Simulation summary

| Crystal | Space group | Functional | Remark | Computed electronic band gap [eV] | experiment |
|---|---|---|---|---|---|
| Na<sub>2</sub>(NO<sub>2</sub>)(NO<sub>3</sub>) | P1 | PBEsol | - | 2.58 | - |
| CsIBr | I4/mmm | HSE06 | - | 2.83 | - |
| Nb<sub>4</sub>CoBe | I422 | r2SCAN | - | 0.00 | - |
| Na<sub>2</sub>CdTe<sub>2</sub> | Ibam | HSE06 | - | 2.23 | - |
| RbAlTiO<sub>4</sub> | P2<sub>1</sub> | r2SCAN | - | 5.04 | - |
| TlNbOF<sub>4</sub> | C2 | HSE06 | - | 5.09 | - |
| Li<sub>3</sub>DyCuAg<sub>3</sub> | P4mm | r2SCAN | 4f levels left out | 0.00 | - |
| erlichmanite (osmium disulfide) | - | HSE06 | - | 1.08 | optical gap = 2.0 eV (pyrite, polycrystal) |
| IrPS | Pca2<sub>1</sub> | HSE06 | - | 2.57 | - |
| distrontium germanide (Sr<sub>2</sub>Ge) | Fm-3m | HSE06 | - | 0.76 | - |
| NaAlGeO<sub>4</sub> | P6<sub>3</sub> | HSE06 | - | 5.67 | - |
| trititanium pentoxide (Ti<sub>3</sub>O<sub>5</sub>) | C2/m | r²SCAN+rVV10 | - | 0.00 | - |
| M-neodymium tantalate | - | HSE06 | 4f levels left out | 5.68 | - |
| Rb<sub>2</sub>WCl<sub>6</sub> | I4/mmm | r²SCAN+rVV10 | - | 0.22 | - |
| Cs2NaBiBr6 | I4/m | DD-r²SCANH with spin-orbit coupling | - | 4.27 | - |
| zinc molybdate (ZnMoO<sub>4</sub>) | Fd-3m | HSE06 | - | 5.49 | ZnMoO4 (P2/c): band gap = 3.17 eV (powder, diffuse reflectance) |
| HgUO<sub>4</sub> | Cmmm | r2SCAN | - | 1.93 | - |
| RbAgF<sub>6</sub> | R-3 | HSE06 | - | 3.68 | - |
| InF | Cmcm | HSE06 | - | 1.00 | - |
| ZnSnS<sub>2</sub> | P3m1 | r²SCAN+rVV10 | - | 1.04 | - |
| Cs6S3Br7 | P2 | HSE06 | - | 3.17 | - |
| KSr<sub>3</sub>Ge<sub>4</sub> | Pmm2 | PBEsol | - | 0.00 | - |
| niobium dioxide bromide (NbO<sub>2</sub>Br) | P4/nmm | HSE06 | - | 2.48 | - |
| Ba<sub>2</sub>CaNbO<sub>5</sub>(OH) | Cm | HSE06 | - | 5.06 | - |